| crystal | space group | system | functional | result | measured |
|---|---|---|---|---|---|
| β-V2O5 | P21/m | - | r2SCAN+rVV10 | average volume per atom 11.1 Å³/atom | V2O5 (Pmmn): volume 12.91 Å³/atom (diffraction) |
| betaII-Li₂FeSiO₄ | - | - | r2SCAN+U, with HSE06's ε∞ | wavenumber of the highest vibrational mode at the Brillouin zone center with TO–LO splitting 1005 cm^-1 | - |
| RbCuZrTe₃ | Cmcm | - | HSE06 | calculated minimum direct band gap 0.24 eV | - |
| half-Heusler YNiBi | - | - | HSE06 | calculated band gap 0.31 eV | - |
| HfH₂Te | R3m | gap: HSE06, wavelength: 1550, thickness: 500 | r2SCAN+rVV10 with independent particles and HSE06's gap, at 1550 nm | sub-direct-gap refractive index n(1550 nm) 4.236; refractive-index anisotropy Δn at 1550 nm (when below the direct energy gap) 0.795 | - |
| Ni2FeTi3(PO4)6 | R3 | - | r2SCAN+U | average volume per atom 12.0 Å³/atom | - |
| NiCo2S4 | Fd-3m | - | r²SCAN | magnetic moment per atom 0.00 Bohr magnetons per atom | - |
| FeTi₂O₅ | Cmcm | - | Boltzmann equation in r2SCAN+U | κ_C/(κ_P + κ_C) at T = 300 K (r2SCAN+U phonon BTE) 8.00 %; mean relative phonon linewidth at 300 K (BTE, r2SCAN+U) 3.10 % | - |
| CaRhIn | Pnma | - | r²SCAN | theoretical density 6.55 g/cm³; formation energy ΔE_cp relative to the most competing phases -13 meV atom⁻¹; cohesive energy of the solid 3.92 eV/atom; electronic DOS g(E_F) 0.51 per eV per atom | - |
| Sc₃AlSi₂ | Immm | - | r²SCAN | ⟨ε_2^inter⟩ (λ = 800–2500 nm) 23.0; volume-normalized absorption cross-section of a small spherical particle in water, averaged over λ = 700–1350 nm 5.6 μm² per μm³; volume-normalized absorption cross-section of a small spherical particle in water, averaged over λ = 400–700 nm 14.6 μm² per μm³ | - |
| Na₂PdO₂ | Immm | - | HSE06+D3 | enthalpy of formation -1.21 eV/atom | - |
| Cd₄Se₃S | Pmn2₁ | temperature: 300 | Boltzmann equation in PET-MAD, on a structure that the potential relaxed and DFT didn't | MLIP-BTE fraction of phonon thermal conductivity arising from intermode tunneling at 300 K 2.00 %; four-phonon scattering fraction for heat-carrying phonons at 300 K (BTE, MLIP) 36.0 %; κ-weighted median phonon MFP (MLIP, BTE, 300 K) 221.3 nm; lattice thermal conductivity κ_a at 300 K (Boltzmann transport, ML potential) 5.48 W/m-K; lattice thermal conductivity along the b axis at 300 K from the Boltzmann transport equation with a machine-learning potential 6.80 W/m-K; c-axis κ_lat at 300 K from Boltzmann transport with a machine-learned force field 7.06 W/m-K | - |
| CoPdP | P4/nmm | - | phonons alone in r2SCAN, at 300 K | electron λ_mfp (300 K, r2SCAN, any SOC correction applied) 16.7 nm; r2SCAN electron-phonon resistivity at 300 K, SOC-corrected where applicable 24.11 micro-ohm cm | - |
| Ag₂CdSiSe₂S₂ | C2 | (3 1 0) surface | r²SCAN | surface formation energy 0.38 J/m² | - |
| Bi₃ScS₆ | P2₁/m | temperature: 900, bands: hse06, carriers: holes, doping: 19 | AMSET without the carriers' screening of phonons (r2SCAN's bands fitted to HSE06's, with spin-orbit coupling) | hole mobility at 900 K (AMSET) 1 cm²/(V s); AMSET hole mobility along the second-best axis at 900 K 2 cm²/(V s); relative contribution of polar optical phonons to hole scattering in the pure crystal at 900 K 95 %; Fröhlich scattering rate for holes in the pristine material at 900 K 518.9 per ps; AMSET carrier mobility at a p-type doping level of 10¹⁹ cm⁻³ and T = 900 K 1 cm²/(V s); σ (p = 10¹⁹ cm⁻³, 900 K, AMSET) 2 S/cm | - |
| In₆IrO₁₂ | R-3 | - | HSE06 | calculated band gap 1.88 eV | - |
| Cr2Ru | Fd-3m | - | r²SCAN | bulk modulus 274 GPa | - |
| rock-salt BaTe | - | - | r2SCANh | average volume per atom 44.0 Å³/atom | volume 42.62 Å³/atom (diffraction) |
| Ti₂Cu₃ | I4/mmm | - | r²SCAN | enthalpy of formation -0.10 eV/atom | formation enthalpy -46.8 kJ/mol (calorimetry) |
| NaScSnO₄ | Pmc2₁ | - | r²SCAN | κ_lat along the a axis at 300 K from the phonon Boltzmann equation in r2SCAN 12.20 W/m-K; κ_ph(300 K) parallel to b from the Peierls–Boltzmann equation at the r²SCAN level 4.14 W/m-K; phonon thermal conductivity along the c axis at 300 K from r2SCAN Boltzmann transport calculations 3.69 W/m-K; mean free path above which phonons carry half of the heat at 300 K (Boltzmann transport, r²SCAN) 21.4 nm; direction-averaged phonon thermal conductivity of the isotopically pure crystal at 300 K from the Boltzmann transport equation with r2SCAN 6.73 W/m-K; 4-phonon to total scattering rate ratio for heat-carrying modes (phonon BTE, r2SCAN, 300 K) 11.3 % | - |
| CaCd₃O₄ | Cmmm | - | r2SCANh | electronic part of the relative permittivity (ε_el) 4.65; frequency of the lowest Γ-point optical mode 104 cm^-1; wavenumber of the highest vibrational mode at the Brillouin zone center with TO–LO splitting 511 cm^-1 | - |
| Nd₂Co₂Al | Immm | - | GGA-PBEsol | average volume per atom 19.1 Å³/atom | - |
| NaCuO | I4/mmm | - | r2SCAN+U | Γ_4ph/Γ_total of heat-carrying phonons at 300 K (r2SCAN+U, BTE) 10.7 % | - |
| K₂GeAs₂ | Ibam | - | r2SCAN with the gap of HSE06, with independent particles | thin-film extinction coefficient (k) at λ = 532 nm 0.39; film refractive index at 532 nm 3.04 | - |
| Sr₂PdO₃ | Immm | - | r²SCAN | bulk modulus 110 GPa | - |
| MgGaAlS₄ | Pnma | - | r²SCAN | bulk modulus 71 GPa | - |
| Al₂MoO₆ | P4₂/mnm | - | r2SCAN+U | a-axis lattice thermal conductivity κ_lat at 300 K (r2SCAN+U, phonon BTE) 13.43 W/m-K; b-axis lattice thermal conductivity κ_l at T = 300 K from Boltzmann transport theory at the r²SCAN+U level 13.43 W/m-K; c-axis lattice thermal conductivity at 300 K from the Boltzmann transport equation with r2SCAN+U 11.45 W/m-K; lattice thermal conductivity along the most conductive direction at 300 K (BTE, r2SCAN+U) 13.43 W/m-K; Λ_50 (r2SCAN+U phonon BTE, 300 K) 36.5 nm; r2SCAN+U BTE mean phonon thermal conductivity at 300 K neglecting phonon-isotope scattering 13.05 W/m-K | - |
| MgFeSn₂O₆ | P1 | - | r2SCAN+U | G 66 GPa; elastic modulus (E) 174 GPa | - |
| La3Sb2S | Fddd | (103) surface | r2SCAN+rVV10 | workfunction 3.17 eV | - |
| Rb₅AsS₄Br₂ | Amm2 | (0 1 0) surface | r2SCAN+rVV10 | surface formation energy 0.28 J/m² | - |
| Sc₃Al₅O₁₂ | Ia-3d | - | r²SCAN | average volume per atom 9.9 Å³/atom | - |
| Mo2BeB | Amm2 | (113) surface | r²SCAN | surface formation energy 3.56 J/m² | - |